Simulation summary

ScB4Sb5 in I-4
functional: r2SCAN
computed smallest direct gap: 1.310 eV

C6H8B2O4 in P-1
functional: HSE06+D3(BJ)
computed smallest direct gap: 4.250 eV

CH6BF4N3 in R3m
functional: GLLB-SC
computed smallest direct gap: 9.147 eV
experiment: optical gap 6.42 eV (UV transmission cut-off edge)

MgCd3Zn2Se6 in P3m1
functional: PBEsol
computed smallest direct gap: 0.770 eV